Q: What does PBEsol give for rhombohedral LiVSe2 (space group R3m, No. 160) (+1.5% biaxial strain parallel to (0001), zero out-of-plane strain) (remark: doubtful)?
A: The conduction-band effective mass is 1.05 m_0.

Task: estimate the DD-r2SCANH result for cubic Ba2GaNbO6 (space group Fm-3m, No. 225).
Answer: calculated band gap 5.52 eV

Task: estimate the PBEsol result for Fe4Ga3Ge (space group P4/mmm) (remark: without LO-TO splitting).
Answer: highest optical phonon frequency at Γ 262 cm-1

Task: estimate the PBEsol result for tetragonal VCo3 (space group I4/mmm, No. 139) (remark: without LO-TO splitting).
Answer: highest optical phonon frequency at Γ 264 cm-1

Task: estimate the GLLB-SC result for AgCN (space group R3m) (-1% biaxial strain in the (11-20) plane).
Answer: hole effective mass (harmonic mean over directions) 1.794 m_0

Task: estimate the PBEsol result for Ga2B2N3Sb (space group R3m).
Answer: enthalpy of formation -0.08 eV/atom

Task: estimate the rev-vdW-DF2 result for LaZrNO2 (space group I212121).
Answer: calculated minimum direct band gap 2.485 eV
In experiments on LaZrNO2 (Pnma), the band gap is 2.8 eV.

Task: estimate the r2SCAN+D4 result for C10H6F6N2O2 (space group P-1) (at 4 GPa).
Answer: calculated band gap 2.95 eV

Q: What does optPBE-vdW give for HgTe (space group F-43m)?
A: The energy relative to the P63/mmc phase is -136.2 meV per atom.

Task: estimate the HSE06 result for tetragonal ordered InAs0.875Sb0.125 (space group P-4m2, No. 115) ((001)-plane biaxial strain: +3.6%) (remark: doubtful: the k-mesh, or the interpolation on it, may be too coarse).
Answer: energy difference ΔE with respect to the unstrained lattice 18.78 meV per atom and mean in-plane stress σ_∥ (positive = tensile) 2.493 GPa

Task: estimate the HSE06 result for Ba3GeO4 (space group P4/mmm).
Answer: enthalpy of formation -2.01 eV/atom

Q: What does HSE06 give for tetragonal ZrCoAs (space group P4/nmm, No. 129)?
A: The volume is 17.4 Å³/atom.